Simulation summary

According to DFT (PBEsol), ordered Si0.5Ge0.5 [Fm-3m] has a DOS at the Fermi level of 0.451 states/eV per atom and an average Fermi velocity of 13.92 10⁵ m/s.

At the DFT-LDA level, ScZnAlC2 [P-4m2] shows a calculated minimum direct band gap of 0.538 eV.

At the SevenNet-l3i5 (machine-learned potential) level, Ta2NbPS10 [Pmm2] shows a lowest zone-center optical phonon frequency (negative if imaginary) of -318.3 1/cm.

According to r²SCAN+rVV10, LiCuH2 [P4/mmm] has a density of states N(E) averaged over approximately EF ± 0.2 eV of 0.053 states/eV per atom.

At the DFT (PBEsol) level, ordered Ta0.25Nb0.75P [Pmmm] shows a formation energy from the elements of -0.6 eV per atom.

At the SevenNet-0 (machine-learned potential) level, MoCoCu2 [Amm2] (+2% [100] uniaxial strain) shows a strain energy Es of 2.943 meV per atom and a uniaxial stress (+ tensile, − compressive) of 3.679 GPa.

According to PBE+D3, CaZn2P2 [P-3m1] (+1.5% biaxial strain parallel to (11-20), zero out-of-plane strain) has a directional harmonic mean hole mass ⟨1/mh*⟩⁻¹ of 0.226 m_0, a strain energy Es of 4.647 meV per atom and an average in-plane stress (tensile positive) of 2.561 GPa.

According to DFT (PBE), TiPdAgAl [F-43m] (with the lattice vectors of TiPdAgGa) has a density of states N(E) averaged over approximately EF ± 0.2 eV of 0.540 states/eV per atom and an average Fermi velocity of 2.397 10⁵ m/s.

At the DFT (PBE) level, Al2PAs [P-4m2] shows a cell parameter a of 3.972 Å, a c-axis length of 5.618 Å, a ρ_calc of 2.996 g/cm3 and a mean distance to the closest neighbouring atom of 2.418 Å.

At the DFT (PBE) level, ordered Zr0.25Ti0.75Si [Pmm2] shows a density of states N(E) averaged over approximately EF ± 0.2 eV of 0.490 states/eV per atom.

According to PBE+U, Li3Fe4SnO8 [P-1] has a formation energy from the elements of -1.9 eV per atom.

When unstrained GaN (P63mc) is measured, the volume is 11.52 Å³/atom (diffraction). According to GFN1-xTB (tight binding), zinc-blende GaN [F-43m] (+0.5% [111] uniaxial strain) has an atomic volume of 13 Å^3/atom.

According to DFT (PBE), ordered CuGa0.5Al0.5O2 [P-3m1] (under biaxial strain of +2% in the (0001) plane) has a strain energy Es of 7.561 meV per atom and an average in-plane stress (tensile positive) of 5.358 GPa.

At the PBE+D3(BJ) level, ordered PtS0.6Se1.4 [Cm] shows an atomic volume of 19 Å^3/atom.

At the DFT (PBEsol) level, ordered Cd0.25Zn0.75S0.5Se0.5 [R3m] shows a formation energy from the elements of -0.7 eV per atom.

According to PBE+D3(BJ), ordered Hf0.2Ti0.8Se2 [P-3m1] (under biaxial strain of +0.8% in the (0001) plane) has a lattice strain Δd/d0 of the (0001) planes of -0.375 %.

At the DFT-LDA level, CoCuAl5 [Cm] (-1.2% [010] uniaxial strain) shows a calculated energy band gap of 0.0 eV.

According to HSE06 hybrid DFT, a two-dimensional structure of GeBi2S2Te2 (remark: doubtful) has an electron affinity of 4.7 eV.

According to EAM (force field), Ag2CuAl [I-4m2] has a bulk elastic modulus of 123 GPa.

According to DFT (PBE), Ni4MnCu3 [I4/mmm] (under biaxial strain of +1% in the (001) plane) has a lattice strain Δd/d0 of the (001) planes of -1.448 %.

Experimentally, SiC (P63mc) has a band gap of 3.2 eV (2H). According to DFT (PBEsol), 2H-SiC [P63mc] (started as wurtzite) has a calculated energy band gap of 2.1 eV.

According to rev-vdW-DF2, ordered PbS0.125Se0.875 [Amm2] (+1% [100] uniaxial strain) has a uniaxial stress (+ tensile, − compressive) of 1.208 GPa.

According to PBEsol+D3(BJ), Mg3SeTe2 [Imm2] ([100] axis strained by +3%, remaining dimensions unchanged) has a calculated minimum direct band gap of 2.088 eV.

At the MACE-MPA-0 (machine-learned potential) level, CoNiSi4 [P4/mmm] (-0.75% [100] uniaxial strain) shows a strain energy Es of 0.436 meV per atom and a uniaxial stress (+ tensile, − compressive) of -1.406 GPa.